Simulation summary

When C13H12N2O2 in No. 2 (+1.6% biaxial strain in the (001) plane) is calculated with HSE06+D3, the unit-cell edge length a is 6.743 Å, the unit-cell parameter b is 9.121 Å, the cell length c is 10.45 Å, the density is 1.357 g/cc, the mean nearest-neighbour (NN) spacing is 1.149 Å and the smallest first-neighbour distance of carbon is 1.080 Å. Experiment gives C13H12N2O2 (P-1) a = 6.737, b = 9.515, c = 10.495 Å (single crystal, 298 K, single-crystal X-ray diffraction, on the paper's own axes).